- ScBi$_{2}$SbTe$_{6}$, freestanding sheet: DFT (PBE) (remark: doubtful) electron affinity 3.84 eV
- CoNiSi$_{4}$ (No. 70), point defect O$_{\mathrm{i}}^{0}$, 24-atom cell: DFT (PBE) largest shift of a host atom 0.351 Å
- ordered ZnS$_{0.4}$Te$_{0.6}$ (No. 160), (11$\bar{2}$0) facet, 6.1 Å film: PET-OMat-S+D3(BJ) (machine-learned potential) surface energy 0.44 J/m²
- Ta$_{2}$W$_{3}$CN$_{4}$ (No. 187), point defect P$_{\mathrm{C}}$, 1 in 4: DFT (PBE) density of states within about 0.4 eV of the Fermi level 0.363 states/eV per atom
- NbWS$_{2}$Te$_{2}$ (No. 187), point defect Ga$_{\mathrm{W}}$, 1 in 4: optB88-vdW (remark: doubtful: it includes the strain energy of another functional's geometry) substitution energy 1.08 eV
- TaMo$_{3}$S$_{8}$ (No. 25): rSCAN density of states within about 0.4 eV of the Fermi level 0.216 states/eV per atom
- Cs$_{3}$LaLu$_{2}$S$_{6}$ (No. 12): PET-OMat-S (machine-learned potential) transverse speed of sound in a polycrystal 2.149 km/s, elastic Debye temperature 229.4 K
- ordered Hf$_{0.5}$Ti$_{0.5}$N (No. 59), (001) facet, 10.5 Å film: DFT (PBE) surface energy 2.30 J/m²
- WSiC2 (R3m), (11-20) surface, 7.8 Å film: PET-MAD-S 1.6 (machine-learned potential) surface energy 2.40 J/m²
- Bi3SbTe4Se2, sheet: DFT (LDA) ionization potential 5.52 eV
- copper(II) sulfide (No. 63): DFT (LDA) lattice constant a 3.658 Å, lattice constant b 6.512 Å, lattice constant c 15.88 Å, density 5.036 g/cm³, mean distance to the nearest neighbour 2.155 Å, shortest distance between two atoms 2.094 Å [experiment: a = 3.763, b = 6.568, c = 16.225 Å (8 K, diffraction, on the paper's own axes); CuS (covellite, P63/mmc): density 4.76 g/cm³ (natural, 0.14% Fe, 0.11% insoluble)]
- tetragonal cesium superoxide, (001) facet, 7.1 Å film: DFT (PBEsol) calculated band gap 0.00 eV